First-principles data

r²SCAN predicts that CuSrO$_2$ [Cmcm] has a lattice constant a of 3.595 Å, a lattice constant b of 16.15 Å and a lattice constant c of 3.927 Å. Experiment gives it a = 3.574, b = 16.332, c = 3.911 Å (orthorhombic, zigzag Cu-O chains, powder X-ray diffraction, on the paper's own axes).
r²SCAN predicts that Sc3PdCu8 [P3m1] has a lattice constant a of 4.918 Å and a lattice constant c of 8.082 Å.
r²SCAN gives a bismuth substitutional on tin in Sn$_2$Pt$_9$Sc [P4/mmm] (substituted fraction x = 1/4) a lattice constant a of 4.022 Å, a lattice constant c of 12.11 Å, a mean distance from the doped site to its 12 nearest neighbours of 2.891 Å and a change in volume per atom of 1.337 %.
HSE predicts that KHClI [Pm] has a lattice constant a of 4.931 Å, a lattice constant b of 4.696 Å and a lattice constant c of 6.875 Å.
r²SCAN gives Ga$_3$CrTi$_4$ [I4/mmm] a lattice constant a of 4.338 Å and a lattice constant c of 12.76 Å.
GGA-PBEsol predicts that a (10-10) film of BaGa5 (about 8 Å thick) has a lattice constant a of 4.555 Å, a lattice constant b of 7.243 Å, a mean distance to the nearest neighbour of 2.753 Å and a height between the outermost atoms of 6.369 Å.
r²SCAN predicts that AlGa$_5$As$_2$Sb$_4$ [Pmm2] has a lattice constant a of 4.239 Å, a lattice constant b of 4.241 Å and a lattice constant c of 17.91 Å.
r²SCAN gives Y2MnSe4 [I4_1/amd] a lattice constant a of 8.191 Å and a lattice constant c of 11.58 Å.
HSE predicts that Hg$_2$MgSTeSe [P1] has a lattice constant a of 4.373 Å, a lattice constant b of 6.100 Å, a lattice constant c of 7.509 Å, a density of 6.328 g/cm³, a mean distance to the nearest neighbour of 2.574 Å and a mean distance from Te to its 4 nearest neighbours of 2.804 Å.
GGA-PBEsol gives a rhenium substitutional on tin (6-fold site) in Sn$_3$Pt$_2$ [P6$_3$/mmc] (dopant: Re, 4.17%) a lattice constant a of 4.347 Å, a lattice constant c of 12.91 Å, a mean distance from the doped site to its 6 nearest neighbours of 2.780 Å and a change in volume per atom of -1.092 %.
r²SCAN gives a lanthanum substitutional on strontium in Zn$_3$Pt$_2$Sr [P6/mmm] (substituted fraction x = 1/6) a lattice constant a of 5.558 Å, a lattice constant c of 4.105 Å, a mean distance from the doped site to its 18 nearest neighbours of 3.355 Å and a change in volume per atom of -0.197 %.
r²SCAN predicts that Ta2W3 [P4/mmm] has a lattice constant a of 3.212 Å and a lattice constant c of 16.08 Å.
HSE predicts that SrO$_3$ [Aea2] has a lattice constant a of 6.046 Å, a lattice constant b of 6.407 Å, a lattice constant c of 5.959 Å, a density of 3.902 g/cm³, a mean distance to the nearest neighbour of 1.701 Å and a shortest distance between two atoms of 1.425 Å.
r²SCAN gives a silicon substitutional on germanium in spinel Mg$_2$GeO$_4$ (substituted fraction x = 1/8) a lattice constant a of 8.225 Å, a mean distance from the doped site to its 4 nearest neighbours of 1.670 Å and a change in volume per atom of -0.830 %.
HSE gives ilmenite-type MgSiO$_3$ a lattice constant a of 4.724 Å and a lattice constant c of 13.56 Å. Experiment gives MgSiO3 (R-3) a = 4.72, c = 13.52 Å (ilmenite).
HSE predicts that CsCOF3 [P21/c] has a lattice constant a of 6.052 Å, a lattice constant b of 7.912 Å and a lattice constant c of 9.606 Å.
GGA-PBEsol gives a zirconium substitutional on uranium in C15 Ir$_2$U (substituted fraction x = 1/8) a lattice constant a of 7.422 Å, a mean distance from the doped site to its 16 nearest neighbours of 3.106 Å and a change in volume per atom of -0.335 %.
r²SCAN predicts that Pd substituting for Mo in Mo2Ga2C [P63/mmc] (1 in 16) has a lattice constant a of 3.040 Å, a lattice constant c of 18.04 Å, a mean distance from the doped site to its 3 nearest neighbours of 2.420 Å and a change in volume per atom of 0.153 %.
r²SCAN gives a tellurium substitutional on bismuth in BiAuKRb [Ama2] (substituted fraction x = 1/8) a lattice constant a of 6.934 Å, a lattice constant b of 7.994 Å, a lattice constant c of 10.93 Å, a mean distance from the doped site to its 2 nearest neighbours of 3.025 Å and a change in volume per atom of -0.021 %.
r²SCAN predicts that Li substituting for Cu (site 1 of 2) in BaCu3O4 [Cmmm] (16.7% Li) has a lattice constant a of 5.473 Å, a lattice constant b of 10.96 Å, a lattice constant c of 3.941 Å, a mean distance from the doped site to its 4 nearest neighbours of 1.983 Å and a change in volume per atom of -1.115 %.
r²SCAN gives Al$_4$NiRh$_5$ [P4/mmm] a lattice constant a of 2.973 Å, a lattice constant c of 14.78 Å, a density of 8.658 g/cm³, a mean distance to the nearest neighbour of 2.551 Å and a shortest distance between two atoms of 2.531 Å.
r²SCAN predicts that a cobalt substitutional on iridium in IrRbTe$_2$ [R-3m] (substituted fraction x = 1/7) has a lattice constant a of 4.113 Å, a lattice constant c of 24.00 Å, a mean distance from the doped site to its 6 nearest neighbours of 2.642 Å and a change in volume per atom of -0.758 %.
r²SCAN predicts that Pb$_6$SSe$_2$Te$_3$ [P3m1] has a lattice constant a of 4.470 Å and a lattice constant c of 21.88 Å.
r²SCAN gives Y$_4$P$_3$Se [I4/mmm] a lattice constant a of 5.693 Å and a lattice constant c of 11.40 Å.